At the r2SCAN+rVV10 level, Ge1 Sn3 Te4 in I4/mmm, #139 shows a net magnetization of 0.00 μB/atom.

According to HSEsol, Ir2 O6 W1 in P4_2/mnm, #136 has a net magnetization of 0.00 μB/atom.

According to r²SCAN, As4 Mn5 in Cmc2_1, #36 has a net magnetization of 0.41 μB/atom.

According to r²SCAN, Hf1 O4 Pd1 in P-3m1, #164 has a net magnetization of 0.00 μB/atom.

At the r2SCAN+rVV10 level, TlSnO3 in R-3 shows a net magnetization of 0.00 μB/atom.

At the r²SCAN level, Ge1 H4 K4 N2 O3 in P2_1/c, #14 shows a net magnetization of 0.00 μB/atom.

At the r²SCAN level, Mg2 O3 Zr1 in I-4m2, #119 (remark: the magnetic order is undecided) shows a net magnetization of 0.06 μB/atom.

According to r²SCAN, RhSi3 in Cmce has a net magnetization of 0.00 μB/atom.

According to r²SCAN, B1 Hf1 O5 Rh1 in P2_1/c, #14 has a net magnetization of 0.00 μB/atom.

At the r2SCAN+U level, Mn1 O2 Zn1 in R-3m, #166 shows a net magnetization of 0.00 μB/atom.

As measured, Co2TiSn (Fm-3m) has a net moment of 0.492 μB/atom (at 5 K, by SQUID magnetometry, on a polycrystal). At the GGA-PBEsol level, Heusler Co2TiSn shows a net magnetization of 0.50 μB/atom.

According to r2SCAN+rVV10, Be1 Sb2 in C2/c, #15 has a net magnetization of 0.00 μB/atom.

At the r²SCAN level, Al6 Cr1 Fe1 Hf3 Zr1 in P3m1, #156 shows a net magnetization of 0.08 μB/atom.

According to r2SCAN+rVV10, Mn4Fe3Sb3 in P-3m1 (remark: the magnetic order is undecided) has a net magnetization of 0.42 μB/atom.

At the r²SCAN level, Ag1 Ni4 Pd4 in I4/mmm, #139 (remark: the magnetic order is undecided) shows a net magnetization of 0.45 μB/atom.

At the r²SCAN level, Ge1 K2 Si1 in P23, #195 shows a net magnetization of 0.00 μB/atom.